Computed values

formula & space group & case & method & remark & result & measured \\
\hline
C$_2$GeSi & R3m, #160 & -3% biaxial strain parallel to (0001), zero out-of-plane strain & r2SCAN+rVV10 & - & mean nearest-neighbour (NN) spacing 1.830 Å; minimum first-shell coordination distance d$_{min}$ of Si 1.781 Å; longest Si bond length in the first coordination shell 1.832 Å & - \\
Cs$_2$LiScCl$_6$ & Fm$\bar{3}$m, #225 & - & PBEsol & - & atomic volume 26.1 Å³ per atom & Cs2LiScCl6 (R-3m): volume 27.66 Å³/atom (diffraction) \\
Fe$_5$Ni$_4$Si$_3$ & Imm2, #44 & ordered, space group Imm2, 67% unlike pairs & PBEsol+DMFT & - & calculated E$_g$ 0.00 eV & - \\
LuSe$_5$ & Cmcm, #63 & under 1.5 GPa pressure & r2SCAN+D3(BJ) & - & longest Se bond length in the first coordination shell 2.989 Å; volume change -5.033 % & - \\
In$_2$SeS & P$\bar{6}$m2, #187 & -1% (0001) biaxial strain & r2SCAN+D3(BJ) & - & out-of-plane strain ε$_⊥$ for the (0001) orientation 0.685 % & - \\
Y$_2$NiAl$_4$Ge$_2$ & I4/mmm, #139 & - & PBEsol & - & DOS within ~0.2 eV of E$_F$ 0.347 states/eV per atom & - \\
AmOCl & P4/nmm, #129 & +2.25% uniaxial deformation along [110] & PBEsol & doubtful & DOS within ~0.2 eV of E$_F$ 1.559 states/eV per atom; spin polarisation of the electronic states near the Fermi level 100 % & - \\
TaCoSi & Pnma, #62 & - & PET-OMat-S (machine-learned potential) & - & incompressibility 223 GPa & - \\
Cd$_3$ZnSTe$_3$ & R3m, #160 & - & r²SCAN & - & threshold energy for strong absorption (10 per micrometer) 2.600 eV; power reflection coefficient at 589 nm 24.79 %; index of refraction n for 589 nm light 2.967; extinction coefficient at 589 nm 0.209; index of refraction n for 193 nm light 1.864; extinction coefficient at 193 nm 2.069 & - \\
YInCO & P6$_3$mc, #186 & - & r²SCAN & - & threshold energy for strong absorption (10 per micrometer) 3.089 eV; power reflection coefficient at 589 nm 25.44 %; index of refraction n for 589 nm light 3.031; extinction coefficient at 589 nm 0.102; index of refraction n for 193 nm light 2.350; extinction coefficient at 193 nm 1.642 & - \\
Ta3W2Mo3 & Immm & +0.8% uniaxial strain along [010] & r²SCAN & - & DOS within ~0.2 eV of E$_F$ 0.453 states/eV per atom; E$_{strain}$ 0.865 meV atom⁻¹; uniaxial tensile stress (negative in compression) 2.189 GPa & - \\
CaMgHg$_2$Zn$_3$S$_7$ & Cm, #8 & under 1.5 GPa pressure & r²SCAN & - & atomic volume 22.6 Å³ per atom & - \\